At the revPBE level, antiperovskite Fe₃GaN (no spin) (remark: doubtful: it includes the strain energy of another functional's geometry) shows an energy relative to the ferromagnetic start of 114.0 meV per Fe atom.
According to PBEsol, Au (Fm-3m) (at 4 GPa) has a lattice constant a of 4.053 Å, a density of 19.65 g/cm³, a mean distance to the nearest neighbour of 2.866 Å, a shortest distance from Au to its first shell of neighbours of 2.866 Å, a longest distance from Au to its first shell of neighbours of 2.866 Å and a change in volume of -2.109 %. As measured, Au (Fm-3m) at ambient pressure has a = 4.079 Å (298 K). As measured, Au (ccp, Fm-3m) at ambient pressure has a density of 19.32 g/cm³ (293 K).
According to PBE, a 2D sheet of Sn₂SSe has a mean in-plane Young's modulus of the sheet of 26.28 N/m.
At the PBEsol level, KCrF₃ (Pm3̄m, #221) (at 8 GPa) shows a volume of 12.9 Å³ per atom. In experiments on KCrF3 (I4/mcm) at ambient pressure, the volume is 14.69 Å³/atom (diffraction).
According to AM05, CdZnS₂ (P3m1, #156) (+1.2% biaxial strain in the (0001) plane) has an energy relative to the unstrained cell of 1.769 meV/atom and a mean in-plane stress, positive in tension of 1.330 GPa.
At the PBE level, HfTaSi₄ (F222, #22) shows a volume of 15.4 Å³ per atom.
According to PBEsol, Mn₂PtPd₅ (P4/mmm, #123) has a volume of 14.3 Å³ per atom.
According to revPBE+D3(BJ), Ga₄AlP₅ (Imm2, #44) (remark: doubtful) has a mean electron effective mass of 0.35 electron masses.